Simulation summary

With HSE06+D3, we obtain for C16H11ClO (P1) a calculated minimum direct band gap of 3.177 eV.
With HSE06, we obtain for Cd3PbS2Te2 (#160) a calculated minimum direct band gap of 1.093 eV and a reciprocal of the direction-averaged inverse hole effective mass of 0.357 m0.
With HSE06, we obtain for Ag3NO3Se (#161) a calculated minimum direct band gap of 1.946 eV.
Calculations on C6H2Br2N2O (P212121) (at 1 GPa) with HSE06+D3(BJ) yield a calculated minimum direct band gap of 2.761 eV.
With HSE06, we obtain for X2-Sc2SiO5 (C2/c) a calculated minimum direct band gap of 6.407 eV.
Calculations on Ga2TeSe (P3m1) with GW (G₀W₀@HSE06) yield a calculated minimum direct band gap of 1.665 eV. Measurements on GaTe0.5Se0.5 (alloy, monoclinic, C2/m) find a band gap of 1.8 eV (nanostructure, photoluminescence).
Calculations on VNbO5 (P4/nmm) (+1.5% uniaxial strain along [100]) with vdW-DF3-opt1 yield a calculated minimum direct band gap of 1.326 eV.
With HSE06+D3, we obtain for ZrTiSnS6 (#146) ((0001)-plane biaxial strain: +1%) a calculated minimum direct band gap of 1.773 eV, an E_strained − E_unstrained of 1.824 meV atom⁻¹ and a mean in-plane stress σ∥ (positive = tensile) of 1.507 GPa.
With HSE06, we obtain for GeSiC (I-4m2) (remark: doubtful) a calculated minimum direct band gap of 0.523 eV.
With r²SCAN+SOC, we obtain for Li10SiP2S12 (#105) a calculated minimum direct band gap of 2.918 eV.
Calculations on Pb5S2SeTe2 (I4mm) (at 2 GPa) with HSE06 yield a calculated minimum direct band gap of 0.688 eV.
With HSE06, we obtain for BeCu2I4 (#121) a calculated minimum direct band gap of 3.644 eV, a Hill shear modulus of 12.45 GPa, a Hill-averaged Young's modulus of 31.41 GPa, an elastic modulus C11 of 32.03 GPa, an elastic modulus C12 of 12.92 GPa and an elastic modulus C13 of 18.69 GPa.
With HSE06, we obtain for C10H8Br2I2N2Pd (P-1) a calculated minimum direct band gap of 2.924 eV.
With revM11, we obtain for ordered Ba0.5Sr0.5AgAuSnSe4 (#3) ((001)-plane biaxial strain: +2%) a calculated minimum direct band gap of 5.268 eV.
With HSE06, we obtain for ordered Zn0.375Hg0.625Se0.5Te0.5 (#8) (ordered Cm structure with 58% unlike-atom pairs) a calculated minimum direct band gap of 0.180 eV.
Calculations on beta-tellurium dioxide (#61) (+0.8% uniaxial deformation along [001]) with DD-r²SCANH yield a calculated minimum direct band gap of 4.114 eV. When unstrained TeO2 (Pbca) is measured, the optical gap is 3.7 eV (optical absorption).
Calculations on La4PdO7 (#12) with HSE06 yield a calculated minimum direct band gap of 2.517 eV.
Calculations on NaLiGeTeO6 (#146) (ε_biax = +2% in the (0001) plane, all other strains zero) with GW (G₀W₀@r²SCAN) yield a calculated minimum direct band gap of 6.029 eV.
With HSE06+D3, we obtain for chlorine pentafluoride (#36) a calculated minimum direct band gap of 5.825 eV.
With PBEsol, we obtain for ordered AlAs0.375Sb0.625 (#160) (ordered R3m structure with 25% unlike-atom pairs) a calculated minimum direct band gap of 0.462 eV.
With HSE06+D3, we obtain for C4H9N (#14) (shear strain of +2.25% between the [100] and [010] directions) (remark: doubtful: the cell may not be fully relaxed) a calculated minimum direct band gap of 5.610 eV and a reciprocal of the direction-averaged inverse hole effective mass of 3.394 m0.
With B3LYP, we obtain for AuNCO (#148) a calculated minimum direct band gap of 3.344 eV.
With DD-r²SCANH, we obtain for KSbI4 (C2/m) a calculated minimum direct band gap of 2.675 eV.
With HSE06, we obtain for ordered In0.5Al0.5P0.25As0.75 (#35) a calculated minimum direct band gap of 1.689 eV.
Calculations on In4Al3As4P3 (R3m) (at 3 GPa) with r2SCAN yield a calculated minimum direct band gap of 1.127 eV.
With PBE0@PBE, we obtain for a sheet of Sn2SSe (+0.75% biaxial strain in its plane) a calculated minimum direct band gap of 1.931 eV.
With r²SCAN0, we obtain for Cu2CdSiTe4 (#40) (shear strain of +6.75% between the [100] and [010] directions) a calculated minimum direct band gap of 2.022 eV.
Calculations on PbSnS2 (#38) ((001)-plane biaxial strain: +2%) with evGW@r²SCAN (remark: doubtful: the k-points may have missed a band edge, or a crossing of bands) yield a calculated minimum direct band gap of 1.729 eV.
Calculations on ordered Cd0.25Hg0.75S (#215) ((110)-plane biaxial strain: -1.5%) with r²SCANh yield a calculated minimum direct band gap of 0.711 eV.
Calculations on Bi2TeO6 (#41) with PBEsol yield a calculated minimum direct band gap of 1.287 eV.
With HSE06, we obtain for Ga2AlB2As5 (#8) ((010)-plane biaxial strain: -1%) a calculated minimum direct band gap of 1.224 eV.
With PBEsol+D3, we obtain for C2Cl4N3P (#63) a calculated minimum direct band gap of 3.712 eV.